Pb2NI (R-3m)
functional: PET-MAD-S 1.6 (machine-learned potential)
volume: 26.2 Å³/atom

orthorhombic Ni$_3$Sb, -1% uniaxial deformation along [001]
functional: GGA-PBE
volume: 12.9 Å³/atom
observed: unstrained Ni3Sb (Pmmn): volume 13.02 Å³/atom (diffraction)

GdAgAl (P2$_1$/m)
functional: PBE+U
volume: 22.2 Å³/atom

InOBr (Pmmn), +4.5% uniaxial deformation along [010]
functional: PBE+D2
volume: 21.7 Å³/atom

Co$_3$NiSi$_8$ (Pm$\bar{3}$m), P = 12 GPa
functional: GGA-PBEsol
volume: 12.0 Å³/atom

ordered Hf$_{0.5}$Ti$_{0.5}$O$_2$ (Pnc2), biaxially strained by +1.2% in the (001) plane
functional: GGA-PBEsol
volume: 11.3 Å³/atom

VCrSe$_2$ (C2/m), -1.2% uniaxial deformation along [010]
functional: GGA-PBE
volume: 18.0 Å³/atom

MnFePtNi (Cmmm), P = 4.5 GPa
functional: LDA
volume: 11.4 Å³/atom

ZrTa3Si2 (Pmc21), +1.5% biaxial strain in the (001) plane
functional: GGA-PBE
volume: 17.3 Å³/atom

TiO$_2$(B), biaxially strained by -3% in the (001) plane
functional: Buckingham (force field)
volume: 11.4 Å³/atom
observed: unstrained TiO2 (P42/mnm): volume 10.40 Å³/atom (diffraction)

Ge2HfTiO6 (I4mm), at 6 GPa
functional: r²SCAN
volume: 12.3 Å³/atom

Fe2PtPd (Pmmm)
functional: GGA-PBE
volume: 13.9 Å³/atom